SrPd2Ge2 (space group I4/mmm) by r2SCAN → formation energy per atom -0.73 eV/atom
GeV2MoO10 (space group P4/n, #85) by r2SCAN+U → formation energy per atom -2.07 eV/atom
TaWB2 (space group C2/m, #12) by r2SCAN → formation energy per atom -0.63 eV/atom
Nb15VMn15Be (space group R3m, #160) by r2SCAN → formation energy per atom 0.03 eV/atom
KBaNiUO6 (space group P4/nmm) by r2SCAN+U → formation energy per atom -2.54 eV/atom
cubic Laves phase YAl2 by PBEsol → formation energy per atom -0.55 eV/atom; vs measured: formation enthalpy = -160 kJ/mol (give or take 0.026, at 298 K, by high-temperature Calvet calorimetry)
ordered Hg0.25Zn0.75Te (space group I-42m, #121) by r2SCAN+rVV10 → formation energy per atom -0.44 eV/atom
ordered BeSn0.5Si0.5As2 (space group I-4, #82) by r2SCAN → formation energy per atom -0.26 eV/atom
MgCrTi2N4 (space group I-4m2, #119) by r2SCAN → formation energy per atom -1.46 eV/atom
Er3Ru2GaGe2 (space group C2/m, #12) by r2SCAN → formation energy per atom -0.81 eV/atom
Ti2Pt3AuAl14 (space group P4mm, #99) by r2SCAN → formation energy per atom -0.67 eV/atom
wurtzite-derived β-CuGaO2 by r2SCAN+rVV10 → formation energy per atom -1.37 eV/atom